DFT results

Ge2NbTi [#65] (at 5 GPa) was studied in MACE-MPA-0 (machine-learned potential), where its volume equals 16.0 Å³ per atom.

Within PBEsol, Li2BiNbO6 [P4/m] (at 16 GPa) is found to have a volume of 10.9 Å³ per atom.

W2Mo2S7Se [P3m1] was studied in PBE+D3(BJ), where its volume equals 17.6 Å³ per atom.

CoNi4Si4Ti3 [#6] was studied in PET-OMat-S (machine-learned potential), where its volume equals 12.7 Å³ per atom.

Within r2SCAN, N4Ta3W3 [#99] (ε_[110] = +1%, uniaxial) is found to have a volume of 11.8 Å³ per atom.

Within LDA, B4NAsSb2 [R3m] is found to have a volume of 13.8 Å³ per atom.

Within MACE-MPA-0 (machine-learned potential), RuW2NbO8 [Cmmm] (remark: doubtful: it relaxed to a cell whose proportions differ from the given one's by over 8%) is found to have a volume of 12.0 Å³ per atom.

ordered Sn0.0625Si0.25Ge0.6875 [#6] (+1% biaxial strain parallel to (010)) was studied in GFN1-xTB (tight binding), where its volume equals 24.4 Å³ per atom.

Within PBE, SrHfNi2Ga2 [Imm2] (at 0.5 GPa) is found to have a volume of 19.0 Å³ per atom.

Al5As2N2P [#160] (ε_[0001] = -0.8%, uniaxial) was studied in PBE, where its volume equals 17.3 Å³ per atom.

Within PBEsol, CoPdRu2Si8 [#160] (at 9 GPa) is found to have a volume of 13.7 Å³ per atom.

Within MACE-MPA-0+D3(BJ) (machine-learned potential), Cd2O4SnZn [#6] (-2.4% biaxial strain parallel to (001)) is found to have a volume of 14.7 Å³ per atom.

Within r²SCAN+D3(BJ)-ATM, ordered Sn0.5Si0.5O2 [#216] is found to have a volume of 22.1 Å³ per atom.

Within PBEsol, AsGa3Sb2 [#119] (ε_[001] = +1.2%, uniaxial) is found to have a volume of 26.7 Å³ per atom.

MoS8Ti2W [#156] was studied in rev-vdW-DF2, where its volume equals 18.4 Å³ per atom.

Experiment gives unstrained ZnTa2O6 (Pbcn) a volume of 11.32 Å³/atom (diffraction). trirutile zinc tantalate (ε_[110] = -0.8%, uniaxial) was studied in PBE, where its volume equals 11.8 Å³ per atom.

Experiment gives LiCoO2 (R-3m) at ambient pressure a volume of 8.06 Å³/atom (diffraction). Within PBEsol, layered LiCoO2 [R-3m] (at 10 GPa) is found to have a volume of 7.5 Å³ per atom.

CdCoO3 [#148] was studied in SevenNet-l3i5 (machine-learned potential), where its volume equals 11.2 Å³ per atom.

As measured, AlTaO4 (C2/m) has a volume of 11.73 Å³/atom (diffraction). Within PBE, AlTaO4 (aluminium tantalate) [#115] is found to have a volume of 10.1 Å³ per atom.

Within revTPSS, Al5Ta3 [#123] is found to have a volume of 16.1 Å³ per atom.

Experimentally, unstrained ZnAl2O4 (Fd-3m) has a volume of 9.44 Å³/atom (diffraction). ZnAl2O4 spinel [Fd-3m] (+2.25% uniaxial strain along [111]) was studied in SevenNet-l3i5 (machine-learned potential), where its volume equals 9.9 Å³ per atom.

Within PBE, HfPt2S8Ti [#12] is found to have a volume of 20.9 Å³ per atom.

WMoCuAl5 [P4/mmm] was studied in EAM (force field), where its volume equals 16.2 Å³ per atom.

Within PBE+U, Ca2Ge2O8V [#100] is found to have a volume of 14.7 Å³ per atom.

Within LDA, Ga3Al2As4Sb [R3m] (+1.6% biaxial strain in the (0001) plane) is found to have a volume of 23.9 Å³ per atom.

Within SevenNet-0 (machine-learned potential), TlTcO4 [I41/a] is found to have a volume of 19.4 Å³ per atom.

InGaAlP3 [Imm2] was studied in SevenNet-0 (machine-learned potential), where its volume equals 22.5 Å³ per atom.

Within LDA, GeNi6Si2 [#174] (at 15 GPa) is found to have a volume of 10.0 Å³ per atom.

Within MACE-MPA-0 (machine-learned potential), AlAs2Ga2N [#156] is found to have a volume of 18.8 Å³ per atom.

Measurements on unstrained CuGaSe2 (I-42d) find a volume of 21.76 Å³/atom (293 K, diffraction). chalcopyrite copper gallium selenide [#122] (+2% biaxial strain parallel to (001)) was studied in MACE-MPA-0 (machine-learned potential), where its volume equals 23.0 Å³ per atom.

Se4TaZr [#164] was studied in PBE+D3(BJ), where its volume equals 22.7 Å³ per atom.

Ca2H3PO6 [P-62m] was studied in r2SCAN, where its volume equals 10.4 Å³ per atom.